Computed values

With r²SCAN+D3(BJ), we obtain for CaIrO3-type MgSiO3 (ε = +2.4% along [100], all other strain components zero) an electron effective mass of 0.39 electron masses.

With PET-OMat-S (machine-learned potential), we obtain for pyrite IrO2 (under biaxial strain of -1.5% in the (001) plane) a volume of 9.8 Å³ per atom. Experiment gives unstrained IrO2 (P42/mnm) a volume of 10.68 Å³/atom (diffraction).

Calculations on Co2PtSiGe (Amm2) (at 6 GPa) with PBEsol yield a volume of 13.4 Å³ per atom.

Calculations on ordered Cd0.5Hg0.5S0.5Se0.5 (P3m1) with Stillinger-Weber (force field) yield a shear modulus (Hill average) of 27.85 GPa, a Young's modulus (Hill average) of 72.25 GPa, an elastic constant C11 of 99.76 GPa, an elastic constant C12 of 42.67 GPa, an elastic constant C13 of 36.98 GPa and an elastic constant C33 of 101.1 GPa.

Calculations on Sr2ZnAg4Ga3 (P-4m2) with PET-OMAD-S (machine-learned potential) yield a formation energy of -0.30 eV per atom.

Calculations on ordered Hg0.5Zn0.5Se0.25Te0.75 (P3m1) with r²SCAN yield a volume of 30.6 Å³ per atom.

Calculations on Ni2VPO7 (Cm) (uud state) with HSE06 yield a magnetic moment of 0.12 μB per atom.

Calculations on Cs3NbO8 (I-42m) with MACE-MPA-0 (machine-learned potential) yield a shear modulus (Hill average) of 12.37 GPa, a Young's modulus (Hill average) of 32.81 GPa, an elastic constant C11 of 58.57 GPa, an elastic constant C12 of 20.74 GPa, an elastic constant C13 of 17.95 GPa and an elastic constant C33 of 52.26 GPa.

With PBEsol, we obtain for RhCu2 (Cmcm) a density of states within about 0.2 eV of the Fermi level of 1.075 states/eV per atom, a shear modulus (Hill average) of 61.27 GPa, a Young's modulus (Hill average) of 166.8 GPa, a Poisson's ratio (Hill average) of 0.361, a longitudinal speed of sound in a polycrystal of 5.200 km/s and a transverse speed of sound in a polycrystal of 2.426 km/s.

With DSH, we obtain for C6H15N3O7 (P21) a theoretical smallest direct gap of 8.781 eV.

Calculations on In2B4PSb5 (P3m1) with PBEsol yield a density of states within about 0.4 eV of the Fermi level of 0.323 states/eV per atom.

With PET-OMat-S (machine-learned potential), we obtain for Sc2MnPt9 (I4/mmm) (I4/mmm order with 67% unlike pairs) (remark: not the ground state) a bulk modulus of 163 GPa.

Calculations on NaRuFeP2 (I-4m2) with r²SCAN yield a formation energy of -0.52 eV per atom.

With r²SCAN+rVV10, we obtain for VZrS2Se2 (C2/m) a magnetic moment of 0.17 μB per atom.

Calculations on CoRu2Cu (P4/mmm) with r²SCAN-L yield a density of states within about 0.2 eV of the Fermi level of 1.250 states/eV per atom, a mean Fermi velocity of 3.159 10⁵ m/s, a spin polarisation near the Fermi level of -9.15 % and a largest spin moment on one atom of 0.886 μB.

With PBEsol+SOC, we obtain for Y3NiIn5 (P-62m) a theoretical band gap of 0.00 eV.

With DD-RSH-CAM, we obtain for CdTiSeO6 (P-31c) (in the CdTiTeO6 lattice) a theoretical smallest direct gap of 4.488 eV.

With r²SCAN, we obtain for MnPt2Al (Cmmm) (under biaxial strain of +1% in the (010) plane) (remark: not the ground state) a magnetic moment of 1.12 μB per atom.

With HSE06, we obtain for La4Pb2O (I4/mmm) a theoretical band gap of 0.00 eV.

With PBEsol, we obtain for UFe4B (P6/mmm) (remark: doubtful) a volume of 11.5 Å³ per atom.

Calculations on ordered Cs0.75Na0.25Te (Immm) (uniaxially strained by -1.6% along [001]) with r²SCAN yield a volume of 49.6 Å³ per atom.

Calculations on In3AlNP3 (Amm2) (in the Ga3AlNP3 lattice) with GFN1-xTB (tight binding) yield a Poisson's ratio (Hill average) of 0.386, a longitudinal speed of sound in a polycrystal of 4.282 km/s, a transverse speed of sound in a polycrystal of 1.843 km/s and an elastic Debye temperature of 228.7 K.

With PBEsol, we obtain for Cd3HgTe4 (Pmm2) a volume of 34.3 Å³ per atom.

Calculations on Ba2Ga3Al4Ge (P-4m2) (under biaxial strain of +3% in the (001) plane) with HSE06 yield a volume of 23.7 Å³ per atom.